ZnCdSSe (Pm), -1% uniaxial strain along [010] | GLLB-SC | hole mass (harmonic mean over directions): 0.337 m_e
cubic perovskite lead hafnate | HSEsol | calculated smallest direct gap: 3.449 eV; vs measured: PbHfO3 (perovskite, Pbam): band gap = 3.4 eV (optical measurement)